First-principles data

formula & space group & system & theory & remark & result & experiment \\
\hline
LiNi₂Sb & No. 225 & - & PBEsol & - & calculated bandgap 0.0 eV & - \\
Ti3Mo & P4/nmm & - & PBEsol & doubtful & density of states within about 0.2 eV of the Fermi energy 1.807 states/eV per atom & - \\
SrTaIr & No. 129 & - & HSE06 & without LO-TO splitting & highest Γ-point phonon frequency 196 cm^-1 & - \\
alpha-vanadium(V) oxide & No. 59 & - & optPBE-vdW & without LO-TO splitting & highest Γ-point phonon frequency 1024 cm^-1 & highest zone-centre phonon 992 cm⁻¹ (Raman spectroscopy) \\
MgCd₃SeS₃ & No. 38 & - & evGW@r²SCAN & - & calculated bandgap 2.6 eV & - \\
Sn2Si2CGe3 & Amm2 & at 2 GPa & HSE12 & - & calculated bandgap 0.0 eV & - \\
PtNiB2 & Pmn21 & - & LDA & - & density of states within about 0.2 eV of the Fermi energy 0.367 states/eV per atom & - \\
Cs₃ReO₄ & No. 121 & - & LDA & - & formation energy from the elements -1.9 eV/atom & - \\
CdSnS2 & P4/mmm & on the lattice of CdPbS2 & HSEsol & - & softest optical mode frequency at q = 0 (negative if unstable) -61.83 cm^-1 & - \\
Cr₂Fe & No. 63 & - & PBEsol & - & incompressibility 249 GPa & - \\
LiCuGa₂S₄ & No. 82 & - & rev-vdW-DF2 & - & Γ-point frequency of the computational cell's topmost phonon branch 414.3 cm^-1 & - \\
V₂CuAl & No. 123 & - & LDA & - & atomic volume 13 Å3/atom & - \\
Ba₂Ca₄Sr₃Mg₃ & No. 12 & - & PBEsol & - & formation energy from the elements 0.0 eV/atom & - \\
MgCdZn2Te4 & I-42m & - & PET-OMAD-S (machine-learned potential) & - & formation energy from the elements -0.5 eV/atom & - \\
Pb2ZnO2I2 & C2/m & - & BEEF-vdW & - & formation energy from the elements -1.1 eV/atom & - \\
Na₂LiRhH₆ & No. 164 & - & AM05 & - & incompressibility 19 GPa & - \\
ordered Hg₀.₂₅Zn₀.₇₅Te & No. 156 & - & Stillinger-Weber (force field) & without LO-TO splitting & highest Γ-point phonon frequency 274 cm^-1 & - \\
ScRhGe & No. 189 & on the lattice of ScCuGe & r²SCAN+rVV10 & - & density of states within about 0.2 eV of the Fermi energy 0.364 states/eV per atom & - \\
SrInP & No. 156 & - & PBEsol & - & softest optical mode frequency at q = 0 (negative if unstable) 106.3 cm^-1 & - \\
Ta₂Nb₂CN & No. 156 & +2% biaxial strain in the (11-20) plane, other dimensions held & HSE06 & - & density of states within about 0.2 eV of the Fermi energy 0.326 states/eV per atom; total energy per atom referenced to zero strain 20.98 meV/atom; average in-plane normal stress (+ tensile, − compressive) 11.75 GPa & - \\
Na₂SiSeO₆ & No. 146 & +2.25% biaxial strain in the (11-20) plane, other dimensions held & r²SCAN & - & static relative permittivity 8 & - \\
Ti2V3C4 & C2/m & at 12 GPa & HISS & - & atomic volume 10 Å3/atom & - \\
InBi & F-43m & - & TM & - & calculated bandgap 0.0 eV & - \\
Mg₃Zn₃S₂Se₄ & No. 8 & -1% uniaxial strain along [010] & r²SCAN & without LO-TO splitting & highest Γ-point phonon frequency 353 cm^-1 & - \\
Cs₂Y₂MgCdSe₆ & No. 38 & on the lattice of Cs2Y2MgZnSe6 & r²SCAN & without LO-TO splitting & highest Γ-point phonon frequency 344 cm^-1 & - \\
SrMgS₂ & No. 123 & on the lattice of CaMgS2 & r²SCAN+D4 & - & calculated bandgap 2.5 eV & - \\
Ca₂AsPS₆ & No. 146 & -1% biaxial strain in the (0001) plane & LDA & - & total energy per atom referenced to zero strain 1.423 meV/atom; average in-plane normal stress (+ tensile, − compressive) -1.048 GPa & - \\
CsRbAu2O4 & Amm2 & - & r²SCANh & - & calculated bandgap 2.8 eV & - \\
CsNaHgS₂ & No. 119 & - & vdW-DF-C09 & without LO-TO splitting & highest Γ-point phonon frequency 282 cm^-1 & - \\
NaYAs2O7 & C2 & - & PBEsol & - & formation energy from the elements -2.0 eV/atom & - \\
TaV₃WRu & No. 44 & - & LDA & doubtful: it includes the strain energy of another functional's geometry & energy relative to the composition-weighted average of Ta₄WRu and V₄WRu in their P4/mmm forms 34.89 meV/atom & - \\
antiperovskite La₃AlN & - & - & PBEsol & - & density of states within about 0.2 eV of the Fermi energy 0.543 states/eV per atom & - \\